{"compound": "Tl3CdBi", "space_group": "P21/m", "method": "BEEF-vdW", "V/N [Å^3/atom]": 32.3}
{"compound": "Ag12NiIn3", "space_group": "P4/mmm", "system": "uniaxially strained by -1.2% along [001]", "method": "DFT-PBEsol", "V/N [Å^3/atom]": 17.0}
{"compound": "MgMn7S4Se4", "space_group": "P3m1", "method": "DFT-PBEsol", "remark": "not the ground state", "V/N [Å^3/atom]": 23.1}
{"compound": "PbCuPt2O6", "space_group": "Cmmm", "method": "MACE-MPA-0 (machine-learned potential)", "V/N [Å^3/atom]": 12.7}
{"compound": "MgSnBi2", "space_group": "I-42d", "system": "P = 3 GPa", "method": "mBEEF", "V/N [Å^3/atom]": 34.9}
{"compound": "SrPdIn3Ga", "space_group": "Cm", "system": "uniaxially strained by -0.5% along [010]", "method": "DFT-PBEsol", "V/N [Å^3/atom]": 22.7}
{"compound": "beta-InSe", "system": "uniaxially strained by +1% along [0001]", "method": "r²SCAN+D3(BJ)", "V/N [Å^3/atom]": 29.9}
{"compound": "Hf2V3Cu", "space_group": "R-3m", "method": "PET-OMat-S (machine-learned potential)", "V/N [Å^3/atom]": 16.0}
{"compound": "Mg3N2", "space_group": "P-3m1", "method": "SOGGA", "V/N [Å^3/atom]": 11.5}
{"compound": "Mn3Si", "space_group": "Pm-3n", "method": "PET-OMat-S (machine-learned potential)", "V/N [Å^3/atom]": 11.0, "experimental value": "Mn3Si (Fm-3m): volume 11.71 Å³/atom (diffraction)"}
{"compound": "CuAuInAlTe4", "space_group": "I-4", "system": "under biaxial strain of -0.8% in the (110) plane", "method": "DFT (r2SCAN)", "V/N [Å^3/atom]": 29.9}
{"compound": "InAu2Bi", "space_group": "Pmmn", "method": "PET-OMat-S (machine-learned potential)", "V/N [Å^3/atom]": 24.7}